Computed values

| Compound | Symmetry | Case | Functional | Remark | Computed smallest valence-to-conduction band gap at the same k-point [eV] | measured |
|---|---|---|---|---|---|---|
| rocksalt lithium chloride | - | ε_biax = +1.6% in the (110) plane | GW (G0W0@PBE) | - | 8.972 | unstrained LiCl (NaCl structure, Fm-3m): band gap = 9.5 eV (approximate value) |
| RbPbI2Br | Pmmm | - | PBEsol+D3(BJ) | - | 2.022 | - |
| ordered WS0.75Se1.25 | Cm | - | PBE+D3(BJ) | - | 1.256 | - |
| CsLiSnN2 | P-4m2 | - | WC | - | 0.804 | - |
| Li4CaB2O6 | Pnnm | ε_biax = +3% in the (100) plane | PBE | - | 4.520 | - |
| cubic lead hafnium oxide | - | - | HSE06 | - | 3.532 | PbHfO3 (perovskite, Pbam): band gap = 3.4 eV (optical measurement) |
| AlTaO4 | Cmc21 | +3% uniaxial strain along [001], other dimensions held | PBEsol0 | - | 5.796 | - |
| WMoSe2Te2 | P-6m2 | - | B3PW91 | - | 1.151 | - |
| alpha-quartz SiO2 | P3221 | +2% biaxial strain in the (0001) plane | PBE0@PBE | - | 8.504 | unstrained SiO2 (P42/mnm): optical gap = 8.75 eV (single crystal, 290 K, optical absorption threshold) |
| ordered AlP0.5As0.5 | Pmn21 | - | r2SCAN | - | 1.710 | - |
| Cu3Al3N2F6 | P-4m2 | at 4 GPa | LDA | doubtful: the gap is so narrow that the bands may be crossed or inverted | 0.130 | - |
| GaBN2 | Pmm2 | at 3 GPa | r2SCAN | - | 2.805 | - |
| Bi5SbSeTe8 | - | 2D sheet, biaxial in-plane strain ε = -1% | MS2 | - | 1.219 | - |
| RbAgGeF6 | P3m1 | +1.6% axial strain along [0001] at fixed cross-section | HSE06@PBE | - | 5.078 | - |
| barium metastannate (BaSnO3) | Pm-3m | cell parameters taken from SrSnO3 | HSE06@PBE | - | 3.639 | unstrained BaSnO3 (Pm-3m): smallest direct gap = 3.5 eV (single crystal, onset of direct absorption, approximate, ellipsometry) |
| ordered CdSe0.5S0.5 | Pmn21 | ε_biax = +0.5% in the (001) plane | PBE | - | 0.666 | - |